CHGNet 0.3.0 (machine-learned potential) gives a two-dimensional crystal of WTe<sub>2</sub> (tungsten ditelluride) (-0.8% uniaxial strain in its plane, at right angles to a shortest lattice vector) (remark: without LO-TO splitting) a highest phonon wavenumber at q = 0 (without LO–TO splitting) of 192 1/cm.
LDA gives Si2N2O (Cmc21) (at 16 GPa) (remark: without LO-TO splitting) a highest phonon wavenumber at q = 0 (without LO–TO splitting) of 1060 1/cm.
LDA gives rock-salt zirconium nitride (remark: without LO-TO splitting) a highest phonon wavenumber at q = 0 (without LO–TO splitting) of 517 1/cm.
LDA gives InN (F-43m) (-1% uniaxial strain along [111]) (remark: without LO-TO splitting) a highest phonon wavenumber at q = 0 (without LO–TO splitting) of 473 1/cm. When InN (F-43m) is measured, the highest zone-centre phonon is 457 cm⁻¹ (film, Raman scattering).
SevenNet-l3i5 (machine-learned potential) gives In2GaAlO6 (R3) (remark: without LO-TO splitting) a highest phonon wavenumber at q = 0 (without LO–TO splitting) of 635 1/cm.
MACE-MPA-0 (machine-learned potential) gives the lutetium aluminum gallium oxide LuAl<sub>2</sub>GaO<sub>6</sub> (#146) (remark: without LO-TO splitting) a highest phonon wavenumber at q = 0 (without LO–TO splitting) of 678 1/cm.
GGA-PBEsol gives rutile tin dioxide (-1% biaxial strain in the (110) plane) (remark: without LO-TO splitting) a highest phonon wavenumber at q = 0 (without LO–TO splitting) of 758 1/cm. In the lab, unstrained SnO2 (rutile, P42/mnm) shows a highest zone-centre phonon of 777 cm⁻¹ (single crystal, B2g mode).
GGA-PBEsol gives a sheet of TaSe2 (+1% biaxial strain in its plane) (remark: without LO-TO splitting) a highest phonon wavenumber at q = 0 (without LO–TO splitting) of 255 1/cm.
PET-OMAD-S (machine-learned potential) gives the potassium niobium selenide KNbSe<sub>2</sub> (#194) (-1% biaxial strain in the (0001) plane) (remark: without LO-TO splitting) a highest phonon wavenumber at q = 0 (without LO–TO splitting) of 305 1/cm.
PET-OMAD-S (machine-learned potential) gives ordered Zr<sub>0.25</sub>Hf<sub>0.5</sub>Ti<sub>0.25</sub>Si (#25) (remark: without LO-TO splitting) a highest phonon wavenumber at q = 0 (without LO–TO splitting) of 369 1/cm.
CHGNet 0.3.0 (machine-learned potential) predicts that Cd2AsCl (P3m1) (remark: without LO-TO splitting) has a highest phonon wavenumber at q = 0 (without LO–TO splitting) of 153 1/cm.
GGA-PBEsol gives wurtzite gallium phosphide (#186) (+2.4% uniaxial strain along [11-20]) (remark: without LO-TO splitting) a highest phonon wavenumber at q = 0 (without LO–TO splitting) of 364 1/cm. Experiment gives unstrained GaP (F-43m) a highest zone-centre phonon of 366 cm⁻¹ (300 K, infrared reflectivity).
GGA-PBE gives ordered Sc<sub>0.5</sub>In<sub>0.5</sub>N (#123) (remark: without LO-TO splitting) a highest phonon wavenumber at q = 0 (without LO–TO splitting) of 492 1/cm.
PET-OMat-S (machine-learned potential) gives ordered In<sub>0.5</sub>Ga<sub>0.5</sub>Sb<sub>0.25</sub>As<sub>0.5</sub>P<sub>0.25</sub> (#25) (remark: without LO-TO splitting) a highest phonon wavenumber at q = 0 (without LO–TO splitting) of 300 1/cm.
RPBE+D3 predicts that antiperovskite SnCa<sub>3</sub>O (#221) (+2.25% uniaxial strain along [001]) (remark: without LO-TO splitting) has a highest phonon wavenumber at q = 0 (without LO–TO splitting) of 280 1/cm.
SevenNet-0 (machine-learned potential) gives half-Heusler BiNiSc (-2.4% biaxial strain in the (001) plane, other dimensions held) (remark: without LO-TO splitting) a highest phonon wavenumber at q = 0 (without LO–TO splitting) of 200 1/cm.
GGA-PBE gives intermetallic Sr<sub>3</sub>Hg (#225) (remark: without LO-TO splitting) a highest phonon wavenumber at q = 0 (without LO–TO splitting) of 110 1/cm.
GGA-PBE predicts that GeSnO<sub>3</sub> (#38) (remark: without LO-TO splitting) has a highest phonon wavenumber at q = 0 (without LO–TO splitting) of 658 1/cm.
PET-MAD-S 1.6 (machine-learned potential) gives Mg2HgSTe2 (P3m1) (remark: without LO-TO splitting) a highest phonon wavenumber at q = 0 (without LO–TO splitting) of 296 1/cm.
GFN1-xTB (tight binding) predicts that ordered Si<sub>0.5</sub>Sn<sub>0.5</sub> (#186) (-0.5% biaxial strain in the (0001) plane) (remark: without LO-TO splitting) has a highest phonon wavenumber at q = 0 (without LO–TO splitting) of 364 1/cm.
GGA-PBEsol predicts that the magnesium lutetium tantalum oxide Mg<sub>2</sub>LuTaO<sub>6</sub> (#123) (remark: without LO-TO splitting) has a highest phonon wavenumber at q = 0 (without LO–TO splitting) of 846 1/cm.
vdW-DF-cx gives 2H-SnS2 (P-3m1) (+1% biaxial strain in the (0001) plane) (remark: without LO-TO splitting) a highest phonon wavenumber at q = 0 (without LO–TO splitting) of 324 1/cm. In experiments on unstrained SnS2 (P-3m1), the highest zone-centre phonon is 339 cm⁻¹ (single crystal, room-temperature far-infrared reflectivity).
PET-OMat-S (machine-learned potential) predicts that fluorite-type platinum dialuminide (remark: without LO-TO splitting) has a highest phonon wavenumber at q = 0 (without LO–TO splitting) of 269 1/cm.
PET-OMat-S (machine-learned potential) predicts that Co<sub>3</sub>SeSi<sub>2</sub>S (#160) (remark: without LO-TO splitting) has a highest phonon wavenumber at q = 0 (without LO–TO splitting) of 469 1/cm.
GGA-PBE predicts that omega-phase niobium (remark: without LO-TO splitting) has a highest phonon wavenumber at q = 0 (without LO–TO splitting) of 192 1/cm.
GGA-PBEsol gives TiRu2Al (P4/mmm) (+3% uniaxial strain along [001], other dimensions held) (remark: without LO-TO splitting) a highest phonon wavenumber at q = 0 (without LO–TO splitting) of 329 1/cm.
PET-OMat-S (machine-learned potential) predicts that intermetallic PtNi<sub>2</sub>CuAl<sub>2</sub> (#99) (remark: without LO-TO splitting) has a highest phonon wavenumber at q = 0 (without LO–TO splitting) of 334 1/cm.
r²SCAN gives CaAl2Si2 (P-3m1) (+1% biaxial strain in the (0001) plane) (remark: without LO-TO splitting) a highest phonon wavenumber at q = 0 (without LO–TO splitting) of 374 1/cm.
MACE-MPA-0 (machine-learned potential) predicts that ordered SrZr<sub>0.5</sub>Ti<sub>0.5</sub>O<sub>3</sub> (#38) (remark: without LO-TO splitting) has a highest phonon wavenumber at q = 0 (without LO–TO splitting) of 769 1/cm.
Tersoff (force field) predicts that SiGe (Pmna) (-3% biaxial strain in the (001) plane) (remark: without LO-TO splitting) has a highest phonon wavenumber at q = 0 (without LO–TO splitting) of 540 1/cm. In the lab, Si0.5Ge0.5 (diamond-type random alloy, Fd-3m) shows a highest zone-centre phonon of 490 cm⁻¹ (film, 300 K, Raman scattering).
MACE-MPA-0+D3(BJ) (machine-learned potential) gives NaNbO<sub>3</sub> (sodium niobate) (#161) (remark: without LO-TO splitting) a highest phonon wavenumber at q = 0 (without LO–TO splitting) of 902 1/cm.
PET-OMat-S (machine-learned potential) gives intermetallic CrAl<sub>5</sub> (#167) (remark: without LO-TO splitting) a highest phonon wavenumber at q = 0 (without LO–TO splitting) of 401 1/cm.